Computed values

| compound | symmetry | case | method | remark | result | experimental value |
|---|---|---|---|---|---|---|
| double perovskite Ca$_2$AlNbO$_6$ | - | - | r²SCAN | - | magnetic moment 0.00 μB/atom | - |
| lithium palladium antimonide Li$_2$PdSb | Fm$\bar{3}$m | (1 1 1) slab | r²SCAN | - | surface energy 0.56 J/m2 | - |
| tetragonal BiOI | - | - | r²SCAN+rVV10 | - | calculated excess of a free layer's least direct gap over its band gap 0.42 eV; depth of a free layer's highest filled level below the vacuum's 6.59 eV; step in the vacuum level across a free layer 0.00 eV; calculated excess of a free layer's band gap over the crystal's 0.02 eV; net moment of a free layer 0 μB per nm² | - |
| SnS with 50% SnSe, doped with 10^18.6 cm⁻³ Na, grown at 300 °C with anion share 1 | - | - | VASP (PBEsol with hybrid band edges) | an upper limit | log10 of the compensating charge per cm³ 12 | - |
| Al2O3: α-Al2O3 with 1 F and 2 O added, in charge state −1, structure 1a4657 | - | - | Our DFT code (PBEsol) | - | energy from the start -0.52 eV | - |
| hexagonal boron nitride strained by (+1%, +1%) with C replacing B at (0,0), (0,1), (1,1), (1,2) and replacing N at (0,0), (0,1), (1,1), (1,2) | - | - | ΔSCF with r²SCAN (spin-purified singlet) | - | zero-phonon line 1.816 eV | - |
| crystal of SnSe grown at anion share 1 and a temperature of 610 °C, with sodium doping of 10^17.4 per cm³ | - | - | Our DFT code (r²SCAN) | - | log10 of the holes per cm³ 20.24; log10 of the compensating charge per cm³ 14.77; supersaturation -0.657 eV | - |
| CrBe | Pm-3m | no spin | GGA-PBE | - | formation energy 0.24 eV/atom | - |
| In$_4$PAs$_3$ grown anion-first on AlGa$_3$Sb$_4$ that is strained by +0.6% | - | - | VASP (PBE) | positive if it keeps its carrier in the second material | valence band offset 0.356 eV; conduction band offset -0.778 eV | - |
| intermetallic EuCuGa$_3$ | I4mm | (1 1 2) slab | RPBE | - | barrier to splitting gaseous H2 in RPBE 0.81 eV; energy of H2's fragments side by side in RPBE 0.18 eV; transition-state energy for splitting H2 in RPBE 0.81 eV | - |
| MgH2F4 | Fdd2 | - | r²SCAN+rVV10 | - | density 2.59 g/cm³; energy above competing phases 20 meV/atom; cohesive energy 4.03 eV/atom | - |
| 800 °C-grown Ge_(1−x)Si_x:Ga (x = 10%, Ga concentration 10^20.07 cm⁻³) | - | - | Our DFT code (r²SCAN) | - | log10 of the holes per cm³ 20.07; log10 of the solubility per cm³ 20.86; supersaturation -0.541 eV | - |
| barium copper sulfide BaCu$_5$S$_4$ | I$\bar{4}$m2 | element: Cu, temperature: 600, vacancies: 0 | PET-MAD, by classical dynamics | - | activation energy of Cu's diffusion in the perfect crystal, in dynamics under a universal potential 0.25 eV | - |
| In2O3: In2O3 with 2 F and 1 H added, in charge state −1, structure 5e51e2 | - | - | Our DFT code (PBEsol) | - | energy from the start 0.88 eV | - |
| Li4TiS4 | I-42m | (001) surface | r²SCAN+rVV10 | - | semilocal ionisation energy 7.54 eV; semilocal electron affinity 4.83 eV | - |
| ZnInIO$_6$ | P4$_2$nm | - | r²SCAN+rVV10 | - | calculated band gap 1.27 eV | - |
| plutonium cobalt antimonide PuCoSb$_2$ | P4/nmm | - | r²SCAN | - | formation energy -0.54 eV/atom | - |
| Li2PbO3 | C2/m | - | r²SCAN+rVV10 | - | magnetic moment 0.00 μB/atom | - |
| intermetallic IrSn$_2$ | Fm$\bar{3}$m | (1 1 1) slab | r²SCAN+rVV10 | - | surface energy 1.03 J/m2 | - |
| intermetallic ZrCuAu$_2$ | Fm$\bar{3}$m | (1 1 1) slab | r²SCAN | - | surface energy 1.39 J/m2 | - |
| lutetium cobalt oxide LuCoO$_3$ | P2$_1$/m | element: O, temperature: 1200, vacancies: 2 | PET-MAD, by classical dynamics | perhaps an upper limit | log10 of O's tracer diffusion coefficient (or its upper limit) at 1200 K with 2% of its sites empty, in dynamics under a universal potential -7.04 cm²/s | - |
| crystal of BP grown at anion share 0.35 and a temperature of 1100 °C, with beryllium doping of 10^20.37 per cm³ | - | - | VASP (PBEsol) | - | log10 of the holes per cm³ 20.37; acceptor level 0.0710 eV; log10 of the solubility per cm³ 19.74; supersaturation 0.356 eV | - |
| silicon grown at 1000 °C under a hydrogen partial pressure of 10^−3 bar with indium and tin concentrations of 10^17.5 and 10^20 cm⁻³ respectively | - | - | VASP (PBEsol with hybrid band edges) | - | log10 of the holes per cm³ 17.24; acceptor level 0.0977 eV; log10 of the solubility per cm³ 16.79; supersaturation 0.181 eV | - |
| beryllium indium fluoride BeInF$_5$ | Pnma | - | r²SCAN+rVV10, averaged at 300 K | - | mean hole mass 8.30 mₑ | - |
| intermetallic SrMgPt | Pnma | - | r²SCAN | - | magnetic moment 0.00 μB/atom | - |
| barium silver germanide BaAgGe | P6$_3$/mmc | - | r²SCAN | - | volume 28.9 Å³/atom | - |
| YSb$_2$O$_4$Cl | P4/mmm | (0 0 1) slab | band alignment in G0W0 (on r²SCAN's bands) | - | ionisation energy by G0W0 7.47 eV; electron affinity by G0W0 at the most stable face 5.31 eV | - |
| barium palladium germanide Ba$_2$Pd$_3$Ge | R$\bar{3}$m | (10$\bar{1}$1) slab | r²SCAN | - | surface energy 0.23 J/m2 | - |
| thorium cobalt silicide ThCo$_2$Si$_2$ | I4/mmm | - | r²SCAN | - | calculated band gap 0.00 eV | - |
| 1T-TiSe2 | P-3m1 | - | r²SCAN+D4 | - | volume 22.3 Å³/atom | volume 21.80 Å³/atom (diffraction) |
| Si: the Si(001) surface with 4 O added, structure ec4474 | - | - | Our DFT code (PBEsol) | - | energy from the start -0.44 eV | - |
| BaAl$_2$O(BO$_3$)$_2$ | R32 | - | r²SCAN+rVV10, averaged at 300 K | - | mean hole mass 6.92 mₑ | - |